Simulation summary

Compound  Space group  System  Functional  Result  experiment
YCdPb intermetallic  No. 186  -  DFT (r2SCAN)  energy of formation -0.40 eV/atom  -
mercury palladium telluride (HgPd₄Te₃)  No. 44  -  DFT (r2SCAN)  bulk modulus 102 GPa  -
NiPdPt2O6  Cmmm  -  DFT (r2SCAN)  net moment 0.00 μB/atom  -
RbBiF6  R-3  -  DFT (PBE)  volume 19.2 Å³/atom  volume 16.93 Å³/atom (diffraction)
yttrium copper sulfide (YCuS₂)  No. 19  -  r2SCAN+rVV10  bulk modulus 83 GPa  -
strontium aluminum arsenide (Sr₃Al₂As₄)  No. 15  -  r2SCAN+rVV10  net moment 0.00 μB/atom  -
Li₂In₂GeSe₆  No. 9  gap: G0W0, wavelength: 589, thickness: 500  r2SCAN+rVV10  calculated Kane energy of the transition across the least direct gap 0.07 eV  -
vacancy-ordered double perovskite Cs₂SnBr₆  No. 225  -  vdW-DF3-opt2  energy of formation -1.29 eV/atom  -
As₂S₃  No. 8  -  hybrid DFT (HSE06)  calculated band gap 1.28 eV  As2S3 (amorphous): optical gap 2.32 eV (300 K, liquid quenched)
copper zinc titanium sulfide (Cu₂ZnTiS₄)  No. 82  -  r2SCANh  energy of formation -0.95 eV/atom  -
Li₃ScCuGa₃ intermetallic  No. 160  -  HSE06 with spin-orbit coupling  calculated band gap 0.00 eV  -
lithium aluminum chloride (LiAlCl₄)  No. 14  -  r2SCAN+rVV10  bulk modulus 15 GPa  -
Mg₄Ge₂MoO₁₁  No. 5  without spin polarization  DFT (r2SCAN)  volume 16.0 Å³/atom  -
lithium cobalt oxide (Li₂Co₃O₆)  No. 12  -  r2SCAN+U  density 4.94 g/cm³; energy above competing phases 32 meV/atom  -
cesium lithium niobium sulfide (CsLi₂NbS₄)  No. 121  -  DFT (r2SCAN)  energy of formation -1.35 eV/atom  -
Hf₅C₄S  No. 194  -  DFT (PBE)  density 11.91 g/cm³; energy above competing phases 15 meV/atom; cohesive energy 7.72 eV/atom; states at Fermi level 0.35 per eV per atom  -
neodymium cobalt platinum oxide (Nd₂CoPtO₆)  No. 14  -  r2SCAN+U  density 8.62 g/cm³; energy above competing phases -30 meV/atom  -
yttrium magnesium iridium boride (YMgIr₄B₄)  No. 22  without spin polarization  DFT (r2SCAN)  volume 14.2 Å³/atom  -
rubidium silver chloride (RbAg₂Cl₃)  No. 36  -  hybrid DFT (HSE06)  volume 32.8 Å³/atom  -
NbGa5  P4/mmm  -  DFT (PBE)  density 7.03 g/cm³; energy above competing phases 69 meV/atom; cohesive energy 3.48 eV/atom; states at Fermi level 0.43 per eV per atom  -
MoBrF₂  No. 141  -  r2SCAN+U  largest atomic moment 1.72 μB; magnetisation 0.00 T; lead of parallel spins over the best other order -37 meV per magnetic atom  -
Be5B7  P-43m  -  DFT (PBE)  volume 6.9 Å³/atom  -
SbF₃  No. 160  -  r2SCAN+rVV10  energy of formation -2.50 eV/atom  SbF3 (orthorhombic, Ama2): formation enthalpy -2.372 eV/atom (298 K)
rubidium thallium sulfide (Rb₂Tl₈S₅)  No. 97  -  r2SCAN+rVV10  density 7.32 g/cm³; cohesive energy 2.97 eV/atom  -
cesium sodium iron fluoride (Cs₂NaFeF₆)  No. 225  -  DFT (r2SCAN)  energy of formation -2.94 eV/atom  -
potassium bismuth oxide (K₃Bi₅O₁₂)  No. 107  -  DFT (r2SCAN)  energy of formation -1.26 eV/atom  -
barium chromium phosphide (BaCr₂P₂)  No. 139  -  r2SCAN+rVV10  net moment 0.00 μB/atom  -
tin tungsten oxide (SnWO₄)  No. 36  -  DFT (r2SCAN)  calculated band gap 1.10 eV  SnWO4 (β (cubic), P213): band gap 2.7 eV (direct, approximate)
cubic CsK₂Sb  -  -  r2SCAN+rVV10  energy of formation -0.59 eV/atom  -
potassium iron chloride (K₃Fe₂Cl₉)  No. 8  -  r2SCAN+U+rVV10  volume 24.6 Å³/atom  -
BaReO₃N  No. 62  -  hybrid DFT (HSE06)  volume 17.5 Å³/atom  -
HfNiAl  P-62m  -  DFT (r2SCAN)  calculated band gap 0.00 eV  -